When Mn substituting for Sn in SnGe5 (space group P3m1) (1 in 4) is calculated with LAK (remark: doubtful), the electronic DOS in a window of about ±0.4 eV centered on the Fermi energy is 0.143 states/eV per atom and the spin polarisation of the electronic states near the Fermi level is 25.47 %.

When a two-dimensional (2D) nanosheet of Janus SnSSe (space group P3m1, No. 156) (2-layer stack) is calculated with r2SCAN+rVV10 (remark: doubtful), the CBM depth below vacuum is 5.60 eV.

We ran DFT (PBEsol) on AgCu<sub>2</sub>Sn (space group Pmn2<sub>1</sub>, No. 31) and found that its electronic DOS in a window of about ±0.2 eV centered on the Fermi energy is 0.287 states/eV per atom.

We ran DFT-LDA on As on the Ge site (As<sub>Ge</sub>) (next to 2 Ni, 3 Pd and 1 Pt) in PtPd<sub>2</sub>NiGe<sub>4</sub> (space group Pm, No. 6) (x_As = 25%) and found that its electronic DOS in a window of about ±0.4 eV centered on the Fermi energy is 0.391 states/eV per atom.

When Ga on the Si site (Ga<sub>Si</sub>) (site 1 of 4) in Ti<sub>3</sub>IrSi<sub>4</sub> (space group Pm, No. 6) (x_Ga = 12.5%) is calculated with TPSS (remark: doubtful: the average over energy may be far from the value at the Fermi level itself, and can even change the other way), the electronic DOS in a window of about ±0.4 eV centered on the Fermi energy is 0.525 states/eV per atom.

When neutral antisite Hf on the Li sublattice (Hf<sub>Li</sub>) in Li<sub>2</sub>HfF<sub>6</sub> (space group P-31m, No. 162) (27 atoms per supercell, pure elements as reference) is calculated with DFT-LDA (remark: doubtful: it includes the strain energy of another functional's geometry), the E<sub>f</sub> is 4.78 eV.

We ran r2SCAN+D3(BJ) on N on the S site (N<sub>S</sub>) (site 2 of 6) in TaMo<sub>3</sub>S<sub>6</sub>Se<sub>2</sub> (space group Pm, No. 6) (1 in every 12 substituted) (remark: doubtful) and found that its electronic DOS in a window of about ±0.4 eV centered on the Fermi energy is 0.209 states/eV per atom.

As measured, Mg2Ge (Fm-3m) has a band gap of 0.57 eV (optical indirect gap). When antifluorite Mg2Ge (space group Fm-3m) is calculated with PW91, the calculated energy gap is 0.19 eV.

We ran MACE-MPA-0+D3(BJ) (machine-learned potential) on neutral antisite Zn on the Si sublattice (Zn<sub>Si</sub>) in ZnSiO<sub>3</sub> (space group R32, No. 155) (40 atoms per supercell, pure elements as reference) and found that its E<sub>f</sub> is 5.32 eV.

We ran DFT (PBEsol) on O substituting for N (site 4 of 4) in Ga5AlN4P2 (space group P3m1) (8.33% O) and found that its electronic DOS in a window of about ±0.4 eV centered on the Fermi energy is 0.095 states/eV per atom.

We ran DFT (PBEsol) on a neutral S interstitial in Pb2SSe (space group R-3m) (28-atom cell, from the pure elements) (remark: doubtful: it includes the strain energy of another functional's geometry) and found that its E<sub>f</sub> is 0.78 eV.

When a neutral In vacancy (V<sub>In</sub>) (site 1 of 3) in In<sub>3</sub>GaAs<sub>2</sub>Sb<sub>2</sub> (space group Pm, No. 6) (32 atoms per supercell, pure elements as reference) is calculated with revPBE (remark: doubtful: it includes the strain energy of another functional's geometry), the E<sub>f</sub> is 0.62 eV.

We ran EAM (force field) on a (100) slab of khatyrkite (Al<sub>2</sub>Cu) (12.0 Å thick film) and found that its surface energy per unit area is 1.31 J m-2.

When NiCr2O4 (Fd-3m) is measured, a = 8.316 Å (spinel, polycrystal, 298 K, x-ray diffraction). We ran r2SCAN meta-GGA on NiCr2O4 (space group Fd-3m) and found that its lattice parameter a is 8.294 Å.

When SrIrP (space group P213) is calculated with DFT-LDA, the electronic DOS in a window of about ±0.4 eV centered on the Fermi energy is 0.238 states/eV per atom.

We ran DFT (PBE) on Ge<sub>2</sub>SiC(11-20) (space group R3m, No. 160) (7.1 Å thick film) and found that its electronic DOS in a window of about ±0.2 eV centered on the Fermi energy is 0.225 states/eV per atom.

Experimentally, Zr2Si (I4/mcm) has a formation enthalpy of -50 kcal/mol (CuAl2 type, 298 K). When Zr<sub>2</sub>Si (space group I4/mcm, No. 140) is calculated with DFT-LDA (remark: doubtful: it includes the strain energy of another functional's geometry), the ΔE<sub>f</sub> is -0.84 eV atom⁻¹.

We ran rev-vdW-DF2 on CuAgLi<sub>2</sub>H<sub>4</sub>O<sub>4</sub> (space group P2, No. 3) and found that its lattice parameter a is 5.187 Å, its lattice constant b is 3.035 Å and its c-axis lattice parameter is 8.370 Å.

We ran DFT-LDA on double perovskite Ba<sub>2</sub>LiReO<sub>6</sub> and found that its ΔE<sub>f</sub> is -2.88 eV atom⁻¹.

We ran r2SCAN meta-GGA on TiMo(010) (space group Cmmm, No. 65) (6.9 Å thick film) and found that its electron work function is 4.74 eV.

Experiment gives Sc2O3 (Ia-3) a density of 3.86 g/cm³ (calculated theoretical (pore-free) density). We ran DFT (PBEsol) on Sc<sub>2</sub>O<sub>3</sub> (space group R-3c, No. 167) and found that its lattice parameter a is 5.314 Å, its c-axis lattice parameter is 14.13 Å, its density is 3.977 g/cm3, its average distance from each atom to its closest neighbor is 2.058 Å and its min. internuclear distance is 2.058 Å.

We ran DFT (PBE) on Cr2Ti2HfZrN6 (space group C2) and found that its electronic DOS in a window of about ±0.4 eV centered on the Fermi energy is 0.379 states/eV per atom, its spin polarisation of the electronic states near the Fermi level is -11.66 %, its largest single-site spin moment (m<sub>max</sub>) is 2.400 μB and its energy of mixing ΔE<sub>mix</sub> (reference states: CrTiZrN<sub>3</sub> and CrTiHfN<sub>3</sub>, both in space group Imm2) is 0.047 meV atom⁻¹.

When Ti<sub>2</sub>BC(100) (space group P2<sub>1</sub>/m, No. 11) (4.4 Å thick film) is calculated with rev-vdW-DF2 (remark: doubtful: it includes the strain energy of another functional's geometry), the surface energy per unit area is 1.99 J m-2.

We ran PET-OMat-S (machine-learned potential) on a neutral Pt vacancy (V<sub>Pt</sub>) (site 1 of 2) in LaYPt<sub>4</sub>Si<sub>4</sub> (space group Cmmm, No. 65) (30 atoms per supercell, pure elements as reference) and found that its E<sub>f</sub> is 2.90 eV.